## Pb3Si4Ge7 (space group R3m, No. 160), at the lattice parameters of Sn3Si4Ge7
PBEsol results
calculated electronic band gap: 0.00 eV

## BiInTe2 (space group C2/m, No. 12)
HSE06 results
calculated electronic band gap: 0.22 eV

## PtTiSi (space group F-43m, No. 216)
LDA+SOC results
calculated electronic band gap: 0.62 eV

## RbLi2Bi (space group R3m)
HSE06 results
remark: doubtful
calculated electronic band gap: 0.46 eV

## Mg2SiO4 (space group Cmc21), +1.2% biaxial strain in the (001) plane
r²SCAN+D3(BJ) results
calculated electronic band gap: 5.54 eV
experimental value: unstrained Mg2SiO4 (Pnma): optical gap 8.4 eV (optical absorption and reflectivity)

## Y2In2GaN5 (space group R-3m)
GW (G₀W₀@HSE06) results
calculated electronic band gap: 2.25 eV

## CaZn2Ga3 (space group P6/mmm)
WC results
calculated electronic band gap: 0.00 eV

## GaAgSe2 (space group R-3m, No. 166)
SCAN results
calculated electronic band gap: 0.26 eV
experimental value: GaAgSe2 (I-42d): band gap 1.8 eV

## WMo3Se4Te4 (space group P3m1), +2.25% shear strain between [1-100] and [11-20]
revPBE0+SOC results
calculated electronic band gap: 1.11 eV

## InPd (space group Pm-3m, No. 221), +2.25% strain applied along the [111] axis
WC results
calculated electronic band gap: 0.00 eV
experimental value: unstrained InPd (B2, Pm-3m): band gap 0 eV (a metal, no gap)

## Pb2CaSrTeS3 (space group Pm, No. 6)
HSE06 results
calculated electronic band gap: 2.22 eV

## ordered W0.75Mo0.25 (space group Ama2, No. 40)
HISS+SOC results
calculated electronic band gap: 0.00 eV

## TlSbF4 (space group C2, No. 5)
PBEsol results
remark: doubtful: it relaxed to a cell whose proportions differ from the given one's by over 8%
calculated electronic band gap: 4.03 eV

## HgIrCu2 (space group P4/mmm, No. 123), at the lattice parameters of Cu2IrZn
PBEsol results
calculated electronic band gap: 0.00 eV

## KHS (space group Cmcm, No. 63)
r2SCAN results
calculated electronic band gap: 3.76 eV

## Sn3MgO4 (space group I4mm, No. 107)
revM11 results
calculated electronic band gap: 6.58 eV

## CuAgCaSi2 (space group I-4m2, No. 119), under an applied pressure of 1.5 GPa
HISS results
calculated electronic band gap: 0.00 eV

## Ru4Mo3Nb (space group P-6m2, No. 187)
WC results
calculated electronic band gap: 0.00 eV

## Rb2NaGaI4 (space group P2/m), on the lattice of K2NaGaI4
HSE03 results
calculated electronic band gap: 3.51 eV

## Bi4Sb2S3 (space group P-3m1, No. 164)
DD-r²SCANH results
calculated electronic band gap: 0.67 eV

## Ga2GeTe4 (space group C2/m, No. 12)
TASK results
calculated electronic band gap: 0.00 eV

## BiTaNa2O6 (space group R3, No. 146), -1.6% (0001) biaxial strain
rev-vdW-DF2 results
calculated electronic band gap: 1.28 eV

## YGe3 (space group Cmcm, No. 63)
optB86b-vdW results
calculated electronic band gap: 0.00 eV

## AlAuS2 (space group I-42d, No. 122)
HSE06 results
calculated electronic band gap: 1.91 eV

## La6SbAs2Te3 (space group C2/m, No. 12)
HSE06 results
calculated electronic band gap: 0.00 eV

## Ba2AgAs (space group Fm-3m)
r²SCAN+D3(BJ) results
calculated electronic band gap: 0.40 eV

## CdSiN2 (space group I-42d, No. 122)
HISS results
calculated electronic band gap: 3.90 eV

## Nb2Au (space group I4/mcm)
HSE06 results
calculated electronic band gap: 0.00 eV

## Al4SrO7 (space group C2/c, No. 15), -1% strain applied along the [010] axis
optB86b-vdW results
calculated electronic band gap: 3.92 eV
experimental value: Al4SrO7 (C2/c): optical gap 5.11 eV (powder, doped with 15% Dy3+, combustion synthesis, UV absorption)

## MoO2 (space group Fm-3m, No. 225)
HSE06 results
calculated electronic band gap: 2.52 eV

## Pb4SSe2Te (space group P4/mmm, No. 123), +0.5% (001) biaxial strain
HSE06 results
calculated electronic band gap: 0.60 eV

## Y2CN2O2 (space group P-3m1, No. 164), under +6.75% shear between [11-20] and [1-100]
r²SCAN0 results
calculated electronic band gap: 6.04 eV